Simulation summary

Calculations on tetragonal SrCu2P4 (space group I4/mmm) with mBEEF yield a density of states within about 0.2 eV of the Fermi energy of 0.262 states/eV per atom.

Experiment gives unstrained ZrTiO4 (alloy, Pbcn) a band gap of 3.65 eV (diffuse reflectance at room temperature). With GW (G₀W₀@PBE), we obtain for monoclinic ZrTiO4 (space group C2) (under biaxial strain of +1.5% in the (001) plane) a theoretical direct band gap of 4.935 eV.

With PET-OMat-S+D3(BJ) (machine-learned potential), we obtain for RbMg3ZnPAs2 (space group Pmm2) a formation energy of -0.56 eV atom⁻¹.

Calculations on CdPbO3 (space group R-3) (on the lattice of CdSnO3) with r2SCAN+rVV10 yield a theoretical direct band gap of 0.550 eV.

Calculations on tetragonal LiBaScAs2 (space group I-4m2) with hybrid DFT (HSE06) yield a cell volume per atom of 25.2 A^3/atom.

Calculations on monoclinic Cd3Hg2Se3Te2 (space group Cm) with HISS+SOC yield a theoretical direct band gap of 0.679 eV.

With DFT (LDA), we obtain for monoclinic CuCl3 (space group C2/m) (remark: not the ground state) a maximum atom-resolved spin moment of 0.659 μB.

With PET-OMAD-S (machine-learned potential), we obtain for half-Heusler ScRhTe (remark: without LO-TO splitting) a highest phonon wavenumber at q = 0 (without LO–TO splitting) of 217 1/cm.